Computed values

* Hf4N3 in I4/mmm, Bi substituting for Hf (5-fold site), 25% Bi: GGA-PBEsol a-axis length 4.715 Å, c lattice constant 8.987 Å, mean distance between the dopant and its 5 nearest neighbours 2.506 Å, change in cell volume per atom 10.36 %
* tetragonal SiGe2C in P-4m2, #115: GGA-PBEsol electronic DOS in a window of about ±0.4 eV centered on the Fermi energy 0.086 states/eV per atom
* monoclinic InGaAl2O6 in Cm, #8, mercury replacing indium, 1 of 4 replaced: GGA-PBEsol a-axis length 12.31 Å, b-axis lattice constant 3.016 Å, c lattice constant 5.856 Å, mean distance between the dopant and its 4 nearest neighbours 2.121 Å, change in cell volume per atom -0.723 %
* orthorhombic Ni6CuIn5 in Pmm2, #25: GGA-PBE electronic DOS in a window of about ±0.4 eV centered on the Fermi energy 0.521 states/eV per atom
* AgCu, (001) film, about 9 Å thick, with In for the outermost Ag: GGA-PBEsol average distance from each atom to its closest neighbor 2.566 Å, thickness t measured between outermost atomic centres 7.426 Å, separation between a replacement atom and the closest atom in the rest of the thin film 2.677 Å
* chalcopyrite CuAlSe2(110) surface, 10.0 Å thick film: r2SCAN+D3(BJ)-ATM calculated E_gap 1.48 eV [lab value: bulk CuAlSe2 (chalcopyrite, I-42d): band gap = 2.7 eV (direct)]
* monoclinic SiGe3O8 in P2, #3: r²SCAN density 5.896 g cm⁻³, average distance from each atom to its closest neighbor 1.821 Å, a-axis length 4.256 Å, b-axis lattice constant 5.260 Å, c lattice constant 4.705 Å, conventional-cell β 90.62 degrees
* dhcp Al(0001) surface in P63/mmc, #194, 11.6 Å thick film: r²SCAN electronic DOS in a window of about ±0.2 eV centered on the Fermi energy 0.462 states/eV per atom
* 2H-WSSe, two-dimensional crystal, number of layers: 1: HSE06@PBE (remark: doubtful) EA 3.00 eV
* KI in Pm-3m, (110) surface, 15.4 Å film: r²SCAN calculated E_gap 3.75 eV [lab value: bulk KI (Fm-3m): optical gap = 5.8 eV (lowest absorption peak)]
* monoclinic LuGaO3(001) surface in C2/m, #12, 6.0 Å thick film: GGA-PBEsol valence band maximum below the vacuum level 6.42 eV
* zinc-blende GaP in F-43m, (110) surface, 17.3 Å film: GGA-PBEsol EA 4.33 eV [lab value: electron affinity = 3.45 eV (single crystal, (110) face, cleaved surface, approximate preliminary value, photoemission)]
* TaNbCS in Imm2, (010) surface, 9.5 Å film: GGA-PBE work function Φ 4.61 eV
* 3R-WS2 in R3m, #160, two-dimensional crystal, number of layers: 1: rev-vdW-DF2 valence band maximum below the vacuum level 5.89 eV [lab value: WS2 (R3m): ionisation energy = 5.74 eV (film, 1 layer)]
* MoReS4 in Cm: PBE+D3(BJ) formation enthalpy -0.71 eV atom⁻¹
* HfTa2Ge6 in C222: LAK electronic DOS in a window of about ±0.4 eV centered on the Fermi energy 0.255 states/eV per atom
* YCu in Pm-3m: PET-MAD-S 1.6 (machine-learned potential) formation enthalpy -0.23 eV atom⁻¹ [lab value: formation enthalpy = -39 kJ/mol, or -0.2 eV/atom]
* MgTiO3, (0001)-oriented film, ~9 Å thick, outermost Mg replaced by Ge: r2SCAN+rVV10 calculated E_gap 2.73 eV
* BiSbS3 in Cm: PBE+D3(BJ) calculated direct gap E_g,dir 0.363 eV
* monoclinic SbSeI in P21/c, #14, neutral selenium-on-iodine antisite defect, 36-site supercell: PBE0 (remark: doubtful) net magnetic moment of the simulation cell (spin only) 1 Bohr magnetons
* rhombohedral Sc2InAlO6 in R3, #146, titanium replacing aluminum, 1 of 4 replaced: LDA substitution energy E_sub 0.77 eV
* rock-salt VC in Fm-3m, #225, titanium replacing vanadium, 1 of 16 replaced: GGA-PBEsol substitution energy E_sub -0.78 eV
* rhombohedral ZnHgSTe(11-20) surface in R3m, #160, 6.5 Å thick film: GGA-PBE surface formation energy 0.21 J/m2
* orthorhombic SiO2(010) surface in Pna21, #33, 7.1 Å thick film: HSE06@PBE calculated direct gap E_g,dir 5.480 eV [lab value: bulk SiO2 (P42/mnm): optical gap = 8.75 eV (single crystal, 290 K, optical absorption threshold)]
* HfSe2, neutral Hf vacancy in a sheet, under +1% of biaxial strain in its plane, 36-atom cell, Hf-rich: GGA-PBE (remark: doubtful: it includes the strain energy of another functional's geometry) formation energy 6.92 eV
* Zr2Ga in I4/mcm: PET-MAD-S 1.6 (machine-learned potential) volume 20.6 Å³ per atom [lab value: volume = 20.39 Å³/atom (diffraction)]
* monoclinic Sn2Ge2TeSe3 in Pm, #6: rev-vdW-DF2 calculated E_gap 0.41 eV
* Mo2Si3C5 in Imm2: r²SCAN electronic DOS in a window of about ±0.4 eV centered on the Fermi energy 0.301 states/eV per atom
* CuAu-ordered InGaSb2: PET-OMAD-S (machine-learned potential) volume 31.5 Å³ per atom
* Zn3S2Se in P3m1, neutral Se vacancy (site 2 of 2), 36-atom cell, from the pure elements: PBEsol+D3 (remark: doubtful: it includes the strain energy of another functional's geometry) formation energy 3.81 eV
* monoclinic Pd4Si3Ge in Pm, #6: MACE-MPA-0 (machine-learned potential) volume 15.1 Å³ per atom
* BiSc3Se2Te4, two-dimensional crystal: LDA (remark: doubtful) valence band maximum below the vacuum level 5.97 eV